{"compound": "KIn(TeO3)2", "space_group": "Pnma", "method": "rev-vdW-DF2", "formation enthalpy [eV per atom]": -1.45}
{"compound": "Co2Al5", "space_group": "P63/mmc", "method": "rev-vdW-DF2", "spin magnetic moment of Co [μ_B]": 0.00}
{"compound": "FeGe(OH)6", "space_group": "P1", "method": "r²SCAN+D4", "total magnetic moment per atom [Bohr magnetons per atom]": 0.14}
{"compound": "Nd3Ni13B2", "space_group": "P6/mmm", "method": "DFT (PBE)", "longitudinal sound speed c_l [km s⁻¹]": 5.33, "S-wave velocity V_S [km s⁻¹]": 2.87, "Debye temperature (Θ_D) [K]": 401, "experiment": "Debye temperature 285.9 K (from data over 0.3-300 K)"}
{"compound": "rock-salt lanthanum mononitride", "space_group": "Fm-3m", "method": "rev-vdW-DF2", "lattice constant a [angstrom]": 5.282, "experiment": "a = 5.295 Å (NaCl type)"}
{"compound": "perovskite barium tin oxide", "system": "on the r2SCAN structure", "method": "G0W0 and the Wannier-Mott model, for the lowest exciton, which may be dark or indirect", "remark": "estimated for the indirect exciton, with the direct one at 3.32 eV, and with the binding by the Wannier–Mott model", "calculated optical gap [eV]": 2.86, "experiment": "band gap 3.0 eV (perovskite, approximate)"}
{"compound": "Heusler LiPd2Ge", "method": "DFT (r2SCAN)", "longitudinal sound speed c_l [km s⁻¹]": 4.50, "S-wave velocity V_S [km s⁻¹]": 1.95, "Debye temperature (Θ_D) [K]": 258, "experiment": "Debye temperature 244 K (from the heat capacity's T³ term, on a polycrystal)"}
{"compound": "columbite-type nickel(II) niobate", "method": "r²SCAN0", "lattice constant a [angstrom]": 14.019, "cell length b [angstrom]": 5.660, "unit-cell edge length c [angstrom]": 4.992, "experiment": "a = 14.022, b = 5.675, c = 5.015 Å (diffraction, on the paper's own axes)"}
{"compound": "brucite magnesium dihydroxide", "space_group": "P-3m1", "method": "B3LYP", "formation enthalpy [eV per atom]": -1.88, "experiment": "formation enthalpy -924.54 kJ/mol (298.15 K)"}
{"compound": "magnetoplumbite (lead hexaferrite)", "method": "PBE+D3", "remark": "D3 may have made this false", "formation enthalpy [eV per atom]": -1.28}
{"compound": "BeAlSiO4(OH)", "space_group": "P21/c", "method": "optB86b-vdW", "formation enthalpy [eV per atom]": -2.71, "experiment": "formation enthalpy -2533 kJ/mol (euclase, 298 K)"}
{"compound": "Ti2AlN", "space_group": "P63/mmc", "method": "AM05", "bulk modulus [GPa]": 167, "experiment": "bulk modulus 169 GPa (MAX phase)"}
{"compound": "orthorhombic barium dibromide", "space_group": "Pnma", "method": "optB86b-vdW", "V/N [A^3/atom]": 33.4, "experiment": "volume 33.90 Å³/atom (diffraction)"}
{"compound": "claudetite (diarsenic trioxide)", "method": "DFT-LDA", "formation enthalpy [eV per atom]": -1.42, "experiment": "formation enthalpy -313 kcal/mol for As4O6 (monoclinic, 298 K)"}
{"compound": "orthorhombic SrPbO3", "space_group": "Pnma", "system": "on the r2SCAN structure", "method": "CAM-B3LYP", "calculated bandgap [eV]": 3.79, "experiment": "band gap 1.76 eV (optical)"}
{"compound": "Y5Sn3", "space_group": "P63/mcm", "method": "vdW-DF-cx", "lattice constant a [angstrom]": 8.875, "unit-cell edge length c [angstrom]": 6.484, "experiment": "a = 8.902, c = 6.536 Å (diffraction)"}
{"compound": "cubic perovskite potassium niobium oxide", "method": "HSE06+D3", "isotropic shear modulus [GPa]": 135, "polycrystalline Young's modulus E [GPa]": 334, "Poisson's ratio (polycrystalline average)": 0.237, "c11 [GPa]": 466, "c12 [GPa]": 85.0, "c13 [GPa]": 85.0, "experiment": "C11 255 GPa (cubic, high-temperature cubic phase), C12 80 GPa (cubic, high-temperature cubic phase)"}
{"compound": "cubic boron monoarsenide", "method": "DFT (r2SCAN)", "high-frequency dielectric constant ε_∞": 9.30}
{"compound": "CsCdInTe3", "space_group": "C2/c", "method": "vdW-DF-cx", "calculated smallest direct band-gap energy E_g,dir [eV]": 1.28, "experiment": "band gap 1.78 eV (direct)"}
{"compound": "EuGa2Se4", "space_group": "Fddd", "method": "vdW-DF-cx", "V/N [A^3/atom]": 25.4, "experiment": "volume 26.18 Å³/atom (diffraction)"}
{"compound": "gallium(III) bromide", "space_group": "P21/c", "method": "BEEF-vdW, with its ensemble's spread", "formation enthalpy [eV per atom]": -0.85, "experiment": "GaBr3 (phase not stated): formation enthalpy -92.4 kcal/mol (298 K)"}
{"compound": "strontium hafnium oxide", "space_group": "Pnma", "method": "DFT (PBE)", "V/N [A^3/atom]": 13.9}
{"compound": "cubic zirconium mononitride", "method": "optB88-vdW", "isotropic shear modulus [GPa]": 149, "polycrystalline Young's modulus E [GPa]": 374, "Poisson's ratio (polycrystalline average)": 0.255, "c11 [GPa]": 542, "c12 [GPa]": 111, "c13 [GPa]": 111, "experiment": "shear modulus 159 GPa (NaCl type), Young's modulus 510 GPa (fcc), Poisson's ratio 0.25, C11 471 GPa (295 K, neutron scattering), C12 88 GPa (rock salt)"}
{"compound": "PtPb", "space_group": "P63/mmc", "method": "DFT (PBEsol)", "lattice constant a [angstrom]": 4.301, "experiment": "a = 4.258, c = 5.467 Å (anti-NiAs type, 298 K)"}